Within GGA-PBEsol, Si2Ta2Ti (P4/mbm) is found to have an atomic volume of 15.2 Å³ per atom. Within r²SCAN, HgMg2SSe2 (Cmc2_1) is found to have an atomic volume of 26.0 Å³ per atom. HgS2Te3Zn4 (Cm) (-0.75% biaxial strain in the (001) plane) was studied in GGA-PBEsol, where its atomic volume equals 25.2 Å³ per atom. Within r²SCAN+D3(BJ), C16H4Cl4N4 (P-1) (+0.5% biaxial strain in the (010) plane) is found to have an atomic volume of 12.6 Å³ per atom. Experimentally, unstrained C16H4Cl4N4 (P-1) has a volume of 12.89 Å³/atom (296 K, diffraction). Within r²SCAN, Au2LaZn2 (I4/mmm) is found to have an atomic volume of 20.9 Å³ per atom. C15 ZrMo2 (Fd-3m) was studied in LDA, where its atomic volume equals 17.5 Å³ per atom. In the lab, it shows a volume of 18.20 Å³/atom (diffraction). Pb3SeTe2 (P-3m1) was studied in PET-OMat-S (machine-learned potential), where its atomic volume equals 33.5 Å³ per atom. Ti6AlSnC2 (Fm-3m) was studied in GGA-PBEsol, where its atomic volume equals 14.5 Å³ per atom. Within rVV10, helium (He) (Fm-3m) (at 4.5 GPa) (remark: doubtful: two programs disagree under rVV10) is found to have an atomic volume of 8.2 Å³ per atom. Within PET-OMat-S+D3(BJ) (machine-learned potential), C2H6Zn (P2_1/c) (at 3 GPa) is found to have an atomic volume of 7.8 Å³ per atom. Experiment gives C2H6Zn (P21/c) at ambient pressure a volume of 10.61 Å³/atom (150 K, diffraction). Within EAM (force field), Co2W (Fd-3m) is found to have an atomic volume of 12.8 Å³ per atom. Within GAM, STe3Zn4 (P3m1) is found to have an atomic volume of 28.7 Å³ per atom. CdTa2Mo (P4/mmm) was studied in r²SCAN, where its atomic volume equals 17.9 Å³ per atom. Au7Ag2In2 (C2/m) was studied in r²SCAN, where its atomic volume equals 19.3 Å³ per atom. GaNi2Ti (P4/mmm) was studied in r²SCAN, where its atomic volume equals 12.7 Å³ per atom. As measured, GaNi2Ti (Fm-3m) has a volume of 12.71 Å³/atom (diffraction). Within PET-MAD-S 1.6+D3(BJ) (machine-learned potential), CdSe4Te2Zn5 (P31m) (+0.8% biaxial strain in the (0001) plane) is found to have an atomic volume of 25.4 Å³ per atom.